Computed values

formula	symmetry	case	method	remark	calculated band gap [eV]	measured
Pt3Pd	P6_3/mmc	-	GGA-PBEsol	-	0.0	-
YFeGe (100) surface	I4/mmm	8.0 Å slab	HSE	-	0.0	-
In4AlP2Sb3 (100) surface	C2	19.5 Å slab	HSE12s+SOC	-	1.2	-
Sn2HfZrS6	Pmc2_1	-	TASK	-	1.7	-
ordered NbW0.8Mo0.2 (110) surface	P4/mmm	4.5 Å slab	vdW-DF2	-	0.0	-
MgScNiCu (110) surface	F-43m	4.4 Å slab	HSE	-	0.0	-
MoWNi4Si6	Pm	-	BLYP	-	0.0	-
BaNi3	R-3m	(11-20) surface, 8.1 Å film	r²SCAN+rVV10	-	0.0	-
Mg2CdZn2Te5 (100) surface	I-4m2	4.4 Å slab	HSE	-	3.0	-
TiSnS4 (110) surface	Imma	7.5 Å slab	GGA-PBEsol	-	0.6	-
Sr4PbSe5 (100) surface	I4/m	4.9 Å slab	BEEF-vdW	-	1.0	-
RhPd	P3m1	-	r²SCAN	-	0.0	-
ordered PbS0.5Se0.5 (110) surface	I4_1/amd	10.6 Å slab	HSE	-	0.5	bulk PbS0.5Se0.5 (alloy, Fm-3m): band gap = 0.33 eV (300 K)
MgHfAs2 (10-10) surface	R-3m	5.5 Å slab	LDA	doubtful: the gap is so narrow that the bands may be crossed or inverted	0.1	-
Mg3S2Se (010) surface	Cc	12.2 Å slab	GGA-PBEsol	-	3.0	-
Sr2SnSb2 (100) surface	P4/mbm	12.3 Å slab	HSEsol+SOC	-	0.0	-